First-principles data

Task: estimate the PET-OMAD-S (machine-learned potential) result for AlBAs2 [R3m] (-1.5% biaxial strain in the (0001) plane).
Answer: energy relative to the unstrained cell 4.508 meV/atom and mean in-plane stress, positive in tension -2.720 GPa

Q: What does GW (G₀W₀@PBE) give for YScInN3 [P3m1]?
A: The calculated band gap is 1.97 eV.

Q: What does DFT-PBEsol give for HfN4V3 [P4/mmm]?
A: The volume is 9.4 Å³ per atom.

Task: estimate the DFT-PBEsol result for N3TiZr2 [P-3m1].
Answer: resistivity from phonons at 300 K (in the basal plane) 17.41 μΩ cm, resistivity from phonons at 300 K (along c) 15.09 μΩ cm, electron-phonon coupling constant λ 0.689 and electrons' mean free path at 300 K 4.965 nm

As measured, InNaO2 (layered structure) has a band gap of 3.9 eV.
Q: What does TPSS give for InNaO2 [R-3m]?
A: The calculated band gap is 1.05 eV.

Task: estimate the HSE06@PBE result for T2-Al2C2Mg (at 4 GPa).
Answer: calculated smallest direct gap 3.882 eV

Experimentally, AlF3 (phase not stated) has a thermal conductivity of 0.31 W/(m K) (cross-plane, 0.194-0.544 um film on sapphire).
Task: estimate the PET-MAD-S 1.6+D3(BJ) (machine-learned potential) result for α-AlF3 [R-3c] (at 10 GPa).
Answer: lowest optical phonon at the zone centre (negative if imaginary) 223.1 cm⁻¹, mean lattice thermal conductivity at 300 K 30.19 W/(m K), lattice thermal conductivity across the c axis at 300 K 25.52 W/(m K), lattice thermal conductivity along the c axis at 300 K 39.52 W/(m K) and mean lattice thermal conductivity at 300 K with a single isotope of each element 30.19 W/(m K)

Q: What does SevenNet-l3i5 (machine-learned potential) give for PtCu3 [Pm-3m] (+0.75% biaxial strain in the (111) plane)?
A: The lowest optical phonon at the zone centre (negative if imaginary) is 120.6 cm⁻¹.

Task: estimate the DFT (LDA) result for L11 CuPt.
Answer: density of states within about 0.2 eV of the Fermi level 0.405 states/eV per atom, mean Fermi velocity 7.620 10⁵ m/s, Drude plasma energy (mean over directions) 7.198 eV, Drude plasma energy (in the basal plane) 8.079 eV, Drude plasma energy (along c) 4.986 eV and resistivity times mean free path, ρλ (mean over directions) 7.943 10⁻¹⁶ Ω m²

When AlTi3 (P63/mmc) at ambient pressure is measured, the C44 is 62.4 GPa, the Poisson's ratio is 0.31 (polycrystal, 298 K) and the Debye temperature is 495 K (polycrystal, calorimetric, specific heat).
Task: estimate the PET-OMAD-S (machine-learned potential) result for α2-AlTi3 (at 4.5 GPa).
Answer: elastic constant C44 87.04 GPa, Poisson's ratio (Hill average) 0.260, longitudinal speed of sound in a polycrystal 7.391 km/s, transverse speed of sound in a polycrystal 4.211 km/s and elastic Debye temperature 558.7 K

Q: What does PET-OMAD-S (machine-learned potential) give for CHf2N [P4/mmm]?
A: The shear modulus (Hill average) is 171.0 GPa, the Young's modulus (Hill average) is 416.6 GPa, the highest zone-centre vibration of the computed cell is 589.4 cm⁻¹, the energy of mixing from HfC and HfN in the Fm-3m structure is -77.65 meV/atom, the Poisson's ratio (Hill average) is 0.218 and the longitudinal speed of sound in a polycrystal is 5.930 km/s.

As measured, GaP (F-43m) has a smallest direct gap of 2.78 eV (zincblende, 300 K, at zone centre).
Task: estimate the HSE06@PBE result for GaP.
Answer: calculated smallest direct gap 2.804 eV

Q: What does PET-MAD-S 1.6 (machine-learned potential) give for GaInN2 [P3m1]?
A: The volume is 13.4 Å³ per atom.

Task: estimate the DFT (LDA) result for I4KNa3 [Pm-3m].
Answer: hole mass (harmonic mean over directions) 0.765 m_e

Experimentally, HfN (Fm-3m) has a volume of 11.53 Å³/atom (diffraction).
Q: What does DFT-r2SCAN give for rock-salt HfN [Fm-3m]?
A: The volume is 11.6 Å³ per atom.

Task: estimate the PET-OMat-S (machine-learned potential) result for AgSn3 [I4/mmm].
Answer: elastic constant C44 5.23 GPa, Poisson's ratio (Hill average) 0.455, longitudinal speed of sound in a polycrystal 2.861 km/s, transverse speed of sound in a polycrystal 0.821 km/s and elastic Debye temperature 94.88 K

Task: estimate the PET-OMat-S (machine-learned potential) result for AlInN2 [R-3m].
Answer: mean lattice thermal conductivity at 300 K 8.676 W/(m K), lattice thermal conductivity across the c axis at 300 K 8.770 W/(m K), lattice thermal conductivity along the c axis at 300 K 8.489 W/(m K) and mean lattice thermal conductivity at 300 K with a single isotope of each element 8.683 W/(m K)

In experiments on unstrained BN (cubic, F-43m), the band gap is 6.5 eV (300 K).
Q: What does non-SCC DFTB (tight binding) give for BN [F-43m] (-3% uniaxial strain along [110])?
A: The calculated band gap is 8.38 eV.

Q: What does PET-OMAD-S (machine-learned potential) give for CuGeLi2 [F-43m]?
A: The volume is 12.7 Å³ per atom.

Q: What does DFT-PBEsol give for AlB2-type B2Ti [P6/mmm] (+2% biaxial strain in the (0001) plane, other dimensions held)?
A: The mean distance to the nearest neighbour is 1.980 Å, the shortest distance from B to its first shell of neighbours is 1.777 Å and the longest distance from B to its first shell of neighbours is 1.777 Å.

Q: What does DFT (LDA) give for Al2GaN3 [I-4m2]?
A: The volume is 10.5 Å³ per atom.

As measured, unstrained AsLi3 (P63/mmc) has a volume of 16.27 Å³/atom (diffraction).
Q: What does PBEsol+D3(BJ) give for AsLi3 [P63/mmc] (+2% uniaxial strain along [0001])?
A: The volume is 14.9 Å³ per atom.

When ZnTe (F-43m) is measured, the hole mass is 0.6 m_e (zincblende).
Q: What does DFT-PBE give for ZnTe [F-43m]?
A: The hole mass (harmonic mean over directions) is 0.179 m_e.

Task: estimate the DFT-PBEsol result for Al2PSb [P-4m2] (-1.2% uniaxial strain along [110]).
Answer: mean transverse strain 0.413 %